AlTaO4 (Pbcn): calculated and measured properties

### Density
| source | value | notes |
|---|---|---|
| HSE06 hybrid DFT | 7.55 g/cm³ | calculated |
| r2SCAN+rVV10 | 7.56 g/cm³ | calculated |
| DFT (PBE) | 7.313 g/cm³ | calculated |
| DFT (PBEsol) | 7.495 g/cm³ | calculated |
| r2SCAN meta-GGA | 7.52 g/cm³ | calculated |
| r2SCANh | 7.57 g/cm³ | calculated |
| lab | 7.47 g/cm³ | alumotantite |

### Volume
| source | value | notes |
|---|---|---|
| SevenNet-0 (machine-learned potential) | 10.28 Å³/atom | calculated |
| DFT (PBE) | 10.29 Å³/atom | calculated |
| PET-OMat-S (machine-learned potential) | 10.29 Å³/atom | calculated |
| MACE-MPA-0 (machine-learned potential) | 10.33 Å³/atom | calculated |
| r2SCANh | 9.94 Å³/atom | calculated |
| PET-MAD-S 1.6 (machine-learned potential) | 10.02 Å³/atom | calculated |
| HSE06 hybrid DFT | 9.97 Å³/atom | calculated |
| r2SCAN+rVV10 | 9.95 Å³/atom | calculated |
| WC | 10.04 Å³/atom | calculated |
| r2SCAN meta-GGA | 10.01 Å³/atom | calculated |
| SevenNet-0+D3(BJ) (machine-learned potential) | 10.13 Å³/atom | calculated |
| MACE-MPA-0+D3(BJ) (machine-learned potential) | 10.17 Å³/atom | calculated |
| DFT (PBEsol) | 10.04 Å³/atom | calculated |
| lab | 10.06 Å³/atom | diffraction |